First-principles data

| Crystal | Space group | Functional | ΔH<sub>f</sub> [eV atom⁻¹] | observed |
|---|---|---|---|---|
| tenorite (CuO) | - | PBE | -0.6 | formation enthalpy = -157.3 kJ/mol (tenorite, 298 K) |
| niobium bromide Nb<sub>3</sub>Br<sub>8</sub> | R-3m | r2SCAN | -1.1 | - |
| β-UO<sub>3</sub> | P2<sub>1</sub> | vdW-DF2 | -3.4 | formation enthalpy = -292.6 kcal/mol (β, 298 K, solution calorimetry) |
| rock-salt ThN | - | PBEsol | -1.7 | formation enthalpy = -391.2 kJ/mol (298.15 K, National Bureau of Standards selected value) |